When SbNbO4 [P-1, triclinic] is calculated with r²SCAN+D3(BJ)-ATM, the volume is 13.8 Å³/atom. Measurements on SbNbO4 (Pna21) find a volume of 13.47 Å³/atom (diffraction). When MgSnP2 [R3m] is calculated with PET-MAD-S 1.6 (machine-learned potential), the volume is 25.3 Å³/atom. When IrPd [R-3m, rhombohedral] (under biaxial strain of -2.4% in the (0001) plane) is calculated with GGA-PBEsol, the volume is 13.8 Å³/atom. We ran PW91 on lanthanum yttriate (LaYO3) [P3m1, trigonal] (pressurized to 10 GPa) and found that its volume is 14.2 Å³/atom. When FeBaCO2 [P4/mmm, tetragonal] is calculated with SevenNet-0 (machine-learned potential), the volume is 13.3 Å³/atom. When CdHgSr4Ge2 [R-3m, rhombohedral] (pressurized to 4 GPa) is calculated with PET-MAD-S 1.6 (machine-learned potential), the volume is 27.3 Å³/atom. When Mo3Hf2C5 [R-3m, rhombohedral] (under biaxial strain of +2% in the (0001) plane) is calculated with PET-MAD-S 1.6 (machine-learned potential), the volume is 11.3 Å³/atom. When rocksalt tin(II) sulfide [Fm-3m, cubic] is calculated with vdW-DF-C09, the volume is 24.4 Å³/atom. Experiment gives it a volume of 24.39 Å³/atom (diffraction). We ran PET-OMat-S (machine-learned potential) on Ge2BiSb3S8 [C222] and found that its volume is 23.8 Å³/atom. We ran GGA-PBEsol on ZnPbSSe [P4/mmm, tetragonal] (pressurized to 6 GPa) and found that its volume is 20.7 Å³/atom. We ran MACE-MPA-0+D3(BJ) (machine-learned potential) on Ga2TeSe [R3m, rhombohedral] (under biaxial strain of -0.75% in the (0001) plane) and found that its volume is 26.7 Å³/atom. When rocksalt lead(II) telluride is calculated with GGA-PBE, the volume is 35.3 Å³/atom. In the lab, it shows a volume of 29.18 Å³/atom (diffraction). When InSbSe3 [R3m] (at 2 GPa) is calculated with PET-OMAD-S (machine-learned potential), the volume is 23.5 Å³/atom. When AlGa2As3 [P-4m2, tetragonal] (P-4m2 ordering, 44% unlike pairs) is calculated with GGA-PBEsol, the volume is 23.0 Å³/atom. When fluorite-type cobalt disilicide [Fm-3m, cubic] is calculated with GGA-PBE, the volume is 12.8 Å³/atom. As measured, it has a volume of 12.87 Å³/atom (diffraction). When wurtzite boron monophosphide (uniaxial strain ∥ [11-20]: -1.5%) is calculated with GGA-PBE, the volume is 11.6 Å³/atom. In the lab, unstrained BP (F-43m) shows a volume of 11.68 Å³/atom (diffraction).